First-principles data

bromargyrite (AgBr) | DFT-PBE | volume: 25 Å³ per atom [observed: volume = 24.04 Å³/atom (diffraction)]